Calculated properties

According to DFT (r2SCAN), Zn₂Ga (space group P6̄m2) has a density of 7.16 g/cm³, an energy above competing phases of 77 meV/atom, a cohesive energy of 1.84 eV/atom and a states at Fermi level of 0.22 per eV per atom.

In the lab, ZrH (P42/mmc) shows a volume of 13.01 Å³/atom (diffraction). According to DFT (r2SCAN), γ-ZrH (space group P42/mmc) has a volume of 13.1 Å³/atom.

When NbBO4 (zircon type, I41/amd) is measured, the density is 5.27 g/cm³ (X-ray density). At the DFT (r2SCAN) level, NbBO₄ (space group I4̄) shows a density of 2.62 g/cm³ and a cohesive energy of 6.63 eV/atom.

At the r2SCAN+rVV10 level, Lu2NiSn6 (space group Cmmm) shows a share of sunlight that a flat surface absorbs of 35 %, a plasmonic quality −ε1/ε2 at 633 nm of 0.18, a reflectance at 633 nm of 62 %, a transmittance of daylight through a film 10 nm thick of 17 %, a contrast of the reflectance between polarisations at 633 nm of 6 points and a mean ε2 of the transitions between bands from 800 to 2500 nm of 46.5.